Calculated properties

Calculations on Cs2K3NaH4Br2 in Amm2 with HSE yield a conduction-band effective mass of 0.54 m₀.

Calculations on ScInAlN3 in P3m1 with G0W0+BSE yield a 589 nm refractive index with excitonic contributions included of 2.852.

With LDA, we obtain for BaMgC4 in Cmmm (remark: doubtful) a harmonic mean of the directional hole effective masses of 1.311 m₀.

Calculations on BeSe2 in Pa-3 with r2SCAN+D3(BJ)-ATM yield a theoretical minimum direct band gap of 1.072 eV.

With GGA-PBEsol, we obtain for LiIrAs2O6 in R3 a formation energy of -1.19 eV per atom.

With r2SCAN+D3(BJ), we obtain for rhombohedral Ga2 Se1 Te1 in #160 (ε_biax = -1.5% in the (0001) plane) a volume of 26.9 Å3/atom.

With HISS, we obtain for orthorhombic Pb2 S1 Se2 Sn1 in #44 a theoretical band gap of 0.49 eV.

Calculations on triclinic S2 Se1 Sn2 Te1 in #1 with HSE06+D3(BJ) yield a volume of 24.6 Å3/atom.

Calculations on Sn2SiGe5 in Cm (+3% biaxial strain in the (001) plane, other dimensions held) with GFN1-xTB (tight binding) yield a strain energy per atom of 20.88 meV/atom and an average in-plane stress (tensile positive) of 4.024 GPa.

With GGA-PBEsol, we obtain for rhombohedral Ag1 Cl1 O2 Sr2 in #166 a direction-averaged n(0) of 1.949 and a refractive index difference ne − no of -0.057.

With HSE, we obtain for rhombohedral Pt1 Te1 in #166 a theoretical band gap of 0.00 eV. Experiment gives it a band gap of 0 eV (a metal, no gap).

With GGA-PBEsol, we obtain for ZnNb2B6 in P6/mmm a bulk modulus K of 262 GPa.

Calculations on HfS2 in C2/m with r2SCAN+D3(BJ)-ATM (remark: doubtful: it includes the strain energy of another functional's geometry) yield a formation energy of -1.83 eV per atom.

With GGA-PBEsol, we obtain for orthorhombic N1 O2 Pb1 Sb1 in #46 (remark: doubtful: the gap is so narrow that the bands may be inverted) a conduction-band effective mass of 1.21 m₀.

Calculations on monoclinic In4 S1 Se5 in #6 (cell parameters taken from Sc₄Se₅S) with HSE yield a theoretical band gap of 1.31 eV.

Calculations on orthorhombic Cd1 Lu1 N1 O1 in #51 with GGA-PBEsol yield a bulk modulus K of 120 GPa.